Q: What does PET-MAD-S 1.6+D3(BJ) (machine-learned potential) give for Hf3Si3N8 [C2] (remark: without LO-TO splitting)?
A: The highest-frequency Γ mode without LO–TO splitting is 949 cm⁻¹.

Q: What does PBEsol give for BaLaTi2N5 [P4/mmm] (remark: without LO-TO splitting)?
A: The highest-frequency Γ mode without LO–TO splitting is 738 cm⁻¹.

Task: estimate the PBEsol result for Ti2TaNbNi2Ge10 [I4/mmm] (remark: without LO-TO splitting).
Answer: highest-frequency Γ mode without LO–TO splitting 301 cm⁻¹

Q: What does rev-vdW-DF2 give for In6Te2Se3S [P3m1] (remark: without LO-TO splitting)?
A: The highest-frequency Γ mode without LO–TO splitting is 234 cm⁻¹.

Q: What does PET-OMat-S (machine-learned potential) give for Na3CrCl6 [P-31c] (remark: without LO-TO splitting)?
A: The highest-frequency Γ mode without LO–TO splitting is 332 cm⁻¹.

Task: estimate the EAM (force field) result for TaPd2Cu [P4/mmm] (remark: without LO-TO splitting).
Answer: highest-frequency Γ mode without LO–TO splitting 209 cm⁻¹

Task: estimate the SevenNet-l3i5 (machine-learned potential) result for Ni3PtCu3 [R3m] (remark: without LO-TO splitting).
Answer: highest-frequency Γ mode without LO–TO splitting 272 cm⁻¹

Task: estimate the PBEsol result for Si [C2/m] (+3.6% biaxial strain in the (010) plane) (remark: without LO-TO splitting).
Answer: highest-frequency Γ mode without LO–TO splitting 496 cm⁻¹
Measurements on unstrained Si (diamond, Fd-3m) find a highest zone-centre phonon of 519.5 cm⁻¹ (Raman).

Q: What does MACE-MPA-0 (machine-learned potential) give for Ba2Zn3 [R-3m] (remark: without LO-TO splitting)?
A: The highest-frequency Γ mode without LO–TO splitting is 112 cm⁻¹.

Q: What does GFN1-xTB (tight binding) give for CuPt-ordered Ga2PAs [R3m] (at 1.5 GPa) (remark: without LO-TO splitting)?
A: The highest-frequency Γ mode without LO–TO splitting is 315 cm⁻¹.

Q: What does rVV10 give for C12H12Cl4N2Ni [P-1] (remark: without LO-TO splitting)?
A: The highest-frequency Γ mode without LO–TO splitting is 3159 cm⁻¹.

Q: What does PET-OMat-S (machine-learned potential) give for lead scandium tantalate [Pmm2] (remark: without LO-TO splitting)?
A: The highest-frequency Γ mode without LO–TO splitting is 721 cm⁻¹.
In experiments on Pb2ScTaO6 (Fm-3m), the highest zone-centre phonon is 823 cm⁻¹ (single crystal, Raman scattering).

Task: estimate the PET-OMat-S (machine-learned potential) result for Ga2CS [P-4m2] (remark: without LO-TO splitting).
Answer: highest-frequency Γ mode without LO–TO splitting 611 cm⁻¹

Task: estimate the MACE-MPA-0 (machine-learned potential) result for Cs4Au2PBi [Amm2] (remark: without LO-TO splitting).
Answer: highest-frequency Γ mode without LO–TO splitting 275 cm⁻¹

Q: What does PET-MAD-S 1.6+D3(BJ) (machine-learned potential) give for carbon dioxide [P42/mnm] (at 4 GPa) (remark: without LO-TO splitting)?
A: The highest-frequency Γ mode without LO–TO splitting is 2310 cm⁻¹.
Experiment gives CO2 (alpha-CO2 (cubic), Pa-3) a highest zone-centre phonon of 2344 cm⁻¹ (film, 65 K, infrared transmission spectroscopy).

Q: What does PBEsol give for LuTiTaO6 [P-31c] (remark: without LO-TO splitting)?
A: The highest-frequency Γ mode without LO–TO splitting is 748 cm⁻¹.